Computed values

HSE gives PtSeI (space group P2/m) a calculated band gap of 0.0 eV.

HSEsol gives BaAg2SiSe4 (space group I-42m) a calculated band gap of 1.2 eV. In experiments on it, the band gap is 1.83 eV (tetragonal).

DD-r²SCANH with spin-orbit coupling gives CaLuAgTe₃ (calcium lutetium silver telluride) (space group R3m) a calculated band gap of 1.6 eV.

r²SCAN gives intermetallic HfCo₃ (space group P4̄m2) a calculated band gap of 0.0 eV.

r²SCAN gives Hf4Sb2H (space group P4mm) (no spin) a calculated band gap of 0.0 eV.

HSE gives PtI3Cl (space group Pc) a calculated band gap of 1.4 eV.

r²SCAN+rVV10 predicts that Cs₂VAs₂ (cesium vanadium arsenide) (space group Ibam) has a calculated band gap of 0.2 eV.

GGA-PBE predicts that CePt2Be4 (space group P42/mnm) has a calculated band gap of 0.0 eV.

HSE predicts that Rb₂Nb₂O₅S (space group P4mm) has a calculated band gap of 2.4 eV.

r²SCAN+rVV10 predicts that SrRuP (strontium ruthenium phosphide) (space group P2₁3) has a calculated band gap of 0.0 eV.

r²SCAN+rVV10 predicts that Ra(PF₆)₂ (space group P4̄m2) has a calculated band gap of 8.4 eV.

HSE predicts that RbNaLu₂Se₄ (rubidium sodium lutetium selenide) (space group R3̄m) has a calculated band gap of 2.7 eV.

vdW-DF3-opt2 predicts that LiCdI₃ (lithium cadmium iodide) (space group P3m1) has a calculated band gap of 1.6 eV.

HSE predicts that CaLu₂O₄ (calcium lutetium oxide) (space group Cmcm) has a calculated band gap of 4.8 eV.

GGA-PBEsol predicts that RbLuAgTe₄ (rubidium lutetium silver telluride) (space group P4/nmm) has a calculated band gap of 0.0 eV.

r²SCAN gives intermetallic LuPaIr₂ (space group Amm2) a calculated band gap of 0.0 eV.

HSE predicts that CsReCl4 (space group C2/c) has a calculated band gap of 3.0 eV.

HSE predicts that silver(I) sulfide (Ag₂S) (space group Cmcm) has a calculated band gap of 0.7 eV. As measured, Ag2S (low-temperature monoclinic, P21/c) has a band gap of 1.0 eV (298 K).

r²SCAN gives KCd (space group P63/mmc) a calculated band gap of 0.0 eV.

r²SCAN predicts that CaReO₃ (calcium rhenium oxide) (space group R3̄c) has a calculated band gap of 1.5 eV.

HSE gives cadmium telluride (CdTe) (space group Pm3̄n) a calculated band gap of 1.5 eV. Experiment gives CdTe (sphalerite, F-43m) a band gap of 1.5 eV (at Γ).

r²SCAN gives RbNi₂Se₂ (rubidium nickel selenide) (space group I4/mmm) a calculated band gap of 0.0 eV. In experiments on it, the band gap is 0 eV (metallic, no gap).

r²SCAN+U+rVV10 predicts that MnHfCl₆ (manganese hafnium chloride) (space group R3̄) has a calculated band gap of 3.7 eV.

HSE predicts that TlVF₆ (thallium vanadium fluoride) (space group R3̄) has a calculated band gap of 3.1 eV.

HSE gives LiMgBi (space group P63mc) a calculated band gap of 0.7 eV. Measurements on LiMgBi (antifluorite type, F-43m) find a band gap of 0.4 eV.

r²SCAN gives Ba₄Mg₂O₃N₂ (space group P3̄m1) a calculated band gap of 1.5 eV.

HSE predicts that Sr3Si2As4 (space group C2/c) has a calculated band gap of 1.5 eV.

HSE gives intermetallic Ca₂HgPb (space group Fm3̄m) a calculated band gap of 0.0 eV.

DD-r²SCANH with spin-orbit coupling predicts that Na3AlAs2 (space group Ibam) has a calculated band gap of 2.2 eV.

r²SCAN predicts that KZn4As3 (space group P4/mmm) has a calculated band gap of 0.4 eV.

HSEsol predicts that wurtzite magnesium telluride has a calculated band gap of 3.3 eV. In experiments on it, the band gap is 3.49 eV (β, wurtzite, direct).

r²SCAN predicts that SrPbO3 (space group R-3) has a calculated band gap of 1.9 eV. As measured, SrPbO3 (Pnma) has a band gap of 1.76 eV (optical).